Computed values

According to TASK, AgBiF4 (P4/mmm) (remark: doubtful) has a reciprocal of the direction-averaged inverse hole effective mass of 6.655 m₀.

At the PBEsol level, Co2CuAl (Fm-3m) (on the lattice of Rh2CuAl) shows a D(E) averaged from about 0.2 eV below to about 0.2 eV above EF of 1.425 states/eV per atom, an average vF of 1.936 10⁵ m/s, a spin polarisation in the vicinity of the Fermi level of -69.89 % and a largest single-site spin moment (m_max) of 0.739 Bohr magnetons.

According to r2SCAN, In4NSb2As (Pm) has a volume of 27 Å^3/atom.

At the PBEsol level, Mo3Co (Pm-3n) (on the lattice of Mo3Al) shows a nearest-neighbor distance averaged over all atoms of 2.533 angstrom and a mean distance between the cobalt site and the 12 closest atoms of 2.750 angstrom.

At the HSE06 level, trigonal HgCd2S2Te (P3m1) shows a theoretical band-gap energy of 0.2 eV.

At the r2SCAN+D3(BJ) level, trigonal PtNbS3Se (P3m1) shows a theoretical band-gap energy of 0.0 eV.

When unstrained GeS2 (I-42d) is measured, the volume is 22.88 Å³/atom (diffraction). At the LDA level, tetragonal germanium disulphide (I-42d) ((001) in-plane biaxial strain of +3%) (remark: doubtful: it relaxed to a cell whose proportions differ from the given one's by over 8%) shows a volume of 22 Å^3/atom.

At the LDA level, KBaSb (F-43m) shows a theoretical band-gap energy of 1.0 eV.